When the (0001) surface plane of Fe3As (P63/mmc, no. 194) (t_film = 8.4 Å) is calculated with r2SCAN meta-GGA, the γ_surf is 1.37 J/m2.
When Bi substituting for Sn in MnCo2Sn (Fm-3m) (1 in 8) is calculated with r2SCAN+rVV10, the DOS near E_F (about ±0.4 eV) is 0.479 states/eV per atom, the spin polarization near the Fermi level is 9.44 % and the maximum local spin moment is 3.481 μ_B.
We ran r2SCAN meta-GGA on the (11-20) surface plane of Ru (ruthenium) (R-3m, no. 166) (t_film = 4.0 Å) and found that its calculated band gap is 0.00 eV. In experiments on bulk Ru (P63/mmc), the band gap is 0 eV (a metal, no gap).
We ran HSE06@PBE on Cs2AgAuCl6 (I4/mmm) and found that its calculated band gap is 1.48 eV.
When the (110) surface of BaAg3Sb2 (C2/m) (13.2 Å film) is calculated with r2SCAN+SOC (remark: doubtful: it includes the strain energy of another functional's geometry), the γ_surf is 0.59 J/m2.
We ran GGA-PBEsol on In-site Cd (site 2 of 2) in In8IrO8 (I4/mmm, no. 139) (sublattice concentration 1/16) and found that its DOS near E_F (about ±0.4 eV) is 0.309 states/eV per atom, its total magnetic moment per cell is 0.000 μ_B and its maximum local spin moment is 0.000 μ_B.
We ran TM on HfTiVSi2Ge (Pmmn) and found that its V/N is 15.0 Å³ per atom.
We ran evGW0@r2SCAN on InCs2F5 (P4/mmm, no. 123) and found that its calculated width of the largest electronic gap close to E_F is 9.230 eV and its calculated highest occupied to lowest unoccupied eigenvalue gap is 9.230 eV.
We ran MACE-MPA-0 (machine-learned potential) on VMgGe (P4/nmm, no. 129) and found that its lowest q = 0 optical phonon frequency ν_opt (minus sign if imaginary) is 80.03 cm⁻¹.
When Nb-site Ti (12-fold site) in Nb5As4 (I4/m, no. 87) (sublattice concentration 1/15) is calculated with PET-MAD-S 1.6 (machine-learned potential), the ΔE_sub is -0.29 eV.
When Si-site Pd in Ti3SiO8 (P2/m, no. 10) (sublattice concentration 1/4) is calculated with r2SCAN meta-GGA, the cell parameter a is 4.520 Å, the b is 2.904 Å, the cell parameter along the c axis is 9.068 Å, the ⟨d_NN⟩ (dopant site, 6-fold coordination) is 1.987 Å and the relative variation of the volume per atom is 1.750 %.
We ran r2SCAN meta-GGA on Ta-site Pb in Pd2Ta (Immm, no. 71) (sublattice concentration 1/9) and found that its ΔE_sub is 1.53 eV.
We ran HSE06 hybrid DFT on a neutral Bi monovacancy (site 2 of 2) in FeBi2TiO6 (R3, no. 146) (30-atom simulation cell) and found that its total magnetic moment per cell is 15 μ_B and its maximum local spin moment is 4.181 μ_B.
When Al-site Ge in cubic Laves phase lanthanum dialuminide (Fd-3m, no. 227) (sublattice concentration 1/16) is calculated with r2SCAN meta-GGA, the cell parameter a is 8.126 Å, the ⟨d_NN⟩ (dopant site, 6-fold coordination) is 2.937 Å and the relative variation of the volume per atom is -0.222 %.
We ran GGA-PBEsol on a neutral Al antisite on the P site (next to 1 Al and 3 In) in AlIn4P2As3 (Cm, no. 8) (30-atom supercell, referenced to the pure elements) (remark: doubtful) and found that its defect formation energy is 2.80 eV.
We ran PBE0 on Ga4AlP2Sb3 (Cm) and found that its calculated width of the largest electronic gap close to E_F is 0.823 eV and its calculated highest occupied to lowest unoccupied eigenvalue gap is 0.823 eV.
We ran vdW-DF2 on Al2Pd3Ca (P6/mmm, no. 191) (remark: doubtful) and found that its DOS near E_F (about ±0.4 eV) is 0.344 states/eV per atom.
We ran r2SCAN meta-GGA on the (001) surface plane of LaO3 (Cmcm, no. 63) (t_film = 6.2 Å) and found that its workfunction is 4.02 eV.
We ran HSE12 on Fe2KSe3 (Cmcm, no. 63) and found that its calculated band gap is 0.00 eV.
We ran SevenNet-l3i5 (machine-learned potential) on Ni3PdTi3P4 (Pm, no. 6) and found that its Debye temperature from elastic wave velocities is 452.3 K.
We ran vdW-DF2 on a 2D form of SnTe (tin telluride) (Pnma, no. 62) (2 layers thick) and found that its VBM depth below vacuum is 4.87 eV.
When the (001) surface plane of InBiS3 (Pnma, no. 62) (t_film = 19.5 Å) is calculated with HISS, the electron affinity is 4.06 eV.
When P substituting for C (site 3 of 3) in Si6C5Ge (C222) (1 in 20) is calculated with DFT-LDA (remark: doubtful: it includes the strain energy of another functional's geometry), the ΔE_sub is 0.44 eV.
We ran GGA-PBEsol on the (11-20) surface plane of Hf4GeC2Bi (P-6m2, no. 187) (t_film = 8.3 Å) and found that its γ_surf is 2.02 J/m2.
When a neutral Cl monovacancy in tetragonal yttrium oxychloride (P4/nmm, no. 129) (24-atom simulation cell) is calculated with r2SCAN+rVV10, the total magnetic moment per cell is 1 μ_B and the maximum local spin moment is 0.065 μ_B.
When NiCoIr10 (Cm, no. 8) is calculated with GGA-PBEsol, the magnetization M is 0.18 μB per atom.
When the (110) surface plane of AlLiRb2H6 (Fm-3m, no. 225) (t_film = 5.6 Å) is calculated with DFT-LDA (remark: doubtful: it includes the strain energy of another functional's geometry), the γ_surf is 0.50 J/m2.
When GaPt2Ti2Sb (I-42d, no. 122) is calculated with HSE06 hybrid DFT, the calculated band gap is 1.42 eV.
We ran HLE16 on a neutral Li antisite on the Ta site in Ta3Ba4LiO12 (Im-3m, no. 229) (40-atom simulation cell) and found that its total magnetic moment per cell is 4 μ_B and its maximum local spin moment is 0.903 μ_B.
We ran GGA-PBEsol on VMo2S4 (P-1) and found that its DOS near E_F (about ±0.4 eV) is 0.534 states/eV per atom and its maximum local spin moment is 1.368 μ_B.
When Cr2ZrS4 (C2/m) is calculated with HSE06 hybrid DFT, the calculated band gap is 0.00 eV.
When Sr5CaSSe3Te2 (Cm) is calculated with HSE06 hybrid DFT, the mean Ca–neighbor distance (6 nearest neighbors) is 3.113 Å and the mean Sr–neighbor distance (6 nearest neighbors) is 3.182 Å.